At the r²SCAN level, monoclinic Cu2GeS3 (space group Cc) (-0.75% biaxial strain in the (001) plane) shows a volume of 18.1 Å³ per atom. According to GGA-PBEsol, Ru3W (space group Cmmm, orthorhombic) (on the lattice of WMo3) has a density of states within about 0.2 eV of the Fermi energy of 1.856 states/eV per atom, a mean carrier speed at the Fermi energy of 2.653 10⁵ m/s, a ħω_p (directional average) of 5.883 eV and a bulk resistivity × MFP, directional mean of 5.550 10⁻¹⁶ Ω m². According to r2SCAN+SOC, ordered Si0.75Ge0.25 (space group C2/m, monoclinic) has a volume of 20.7 Å³ per atom. According to AM05, AgCs2PBr6 (space group Fm-3m, cubic) has an electron effective mass of 0.23 m_0. According to GGA-PBEsol, TaNO (space group I41md) (-3% biaxial strain in the (001) plane) has a volume of 12.8 Å³ per atom. Experiment gives unstrained TaNO (P21/c) a volume of 10.66 Å³/atom (diffraction). At the r2SCAN+D4 level, ordered In0.8Al0.2Sb0.6P0.4 (space group Cm, monoclinic) (-0.5% biaxial strain in the (001) plane) shows a strain energy E_s of 0.396 meV/atom and a mean biaxial stress (tension positive) of -0.431 GPa. According to BEEF-vdW, ordered Cs0.5K0.5CuCdS2 (space group Cmm2, orthorhombic) has a highest phonon frequency at q = 0 for the cell used in the calculation of 374.6 cm^-1. According to PBE0, Zn4Cd2MgO7 (space group Cm, monoclinic) (+1% biaxial strain in the (001) plane) has a computed band gap of 2.82 eV. According to r²SCAN, AlTa2C (space group R3m, rhombohedral) (on the lattice of V2AlC) has a basal-plane resistivity scaling figure of merit (ρ_0λ) of 9.617 10⁻¹⁶ Ω m² and an out-of-plane (c-axis) ρλ product of 45.15 10⁻¹⁶ Ω m². At the SevenNet-0 (machine-learned potential) level, Cu6Zn2N (space group P4/mmm) shows a K_0 of 109 GPa. According to r²SCAN, MgSe (space group R3m) has a shear sound speed (polycrystalline) of 2.335 km/s and a Debye temperature from elastic wave velocities of 262.9 K. At the rev-vdW-DF2 level, SiSb2S4 (space group R-3m, rhombohedral) (remark: without LO-TO splitting) shows a highest phonon wavenumber at q = 0 (without LO–TO splitting) of 295 cm^-1. According to r²SCAN, BaSrSc4In2Ga2 (space group Amm2) has a density of 4.559 g/cm3, an average nearest-neighbor distance of 2.982 Å, an a-axis lattice constant of 6.611 Å, a lattice constant b of 6.618 Å, a c lattice constant of 12.88 Å and an average of the 8 shortest interatomic distances from the Sc site of 3.134 Å. According to r²SCAN, AgPd7 (space group Fm-3m, cubic) (remark: doubtful) has a density of states within about 0.2 eV of the Fermi energy of 1.471 states/eV per atom. At the r²SCAN level, InAg2Ca (space group Fm-3m, cubic) (at 1.5 GPa) shows a lowest zone-center optical phonon frequency (negative if imaginary) of 72.42 cm^-1. At the rVV10 level, HfNbS4 (space group P-6m2, hexagonal) shows a density of states within about 0.2 eV of the Fermi energy of 0.585 states/eV per atom, a VRH shear modulus G of 20.33 GPa, a polycrystalline Young's modulus (Hill) of 53.37 GPa, an elastic stiffness constant C11 of 153.3 GPa, an elastic stiffness constant C12 of 58.10 GPa and an elastic stiffness constant C13 of 12.53 GPa. At the PET-OMAD-S (machine-learned potential) level, VTa2 (space group I4/mmm, tetragonal) (remark: without LO-TO splitting) shows a highest phonon wavenumber at q = 0 (without LO–TO splitting) of 209 cm^-1. At the r²SCAN level, ZnCuPtW (space group F-43m, cubic) shows a formation energy of 0.12 eV/atom. At the HSE12s level, 1T-vanadium diselenide (-1% uniaxial strain along [0001]) shows a maximum spin magnetic moment on a single atom of 1.794 μB. According to PET-OMAD-S+D3(BJ) (machine-learned potential), Ga3TeSe2 (space group Cm, monoclinic) (+1% biaxial strain in the (001) plane) has a volume of 25.0 Å³ per atom. At the HSEsol level, BiZrLi (space group P4/nmm, tetragonal) shows a volume of 24.0 Å³ per atom. At the DD-r2SCANH level, Na2ThSb2 (space group P-3m1) shows a computed lowest direct bandgap of 1.876 eV. At the GGA-PBEsol level, MgCu2Sn2 (space group C2/m) shows a volume of 19.8 Å³ per atom. According to HSE03, KCs2I3 (space group P-3m1, trigonal) has a computed lowest direct bandgap of 4.571 eV.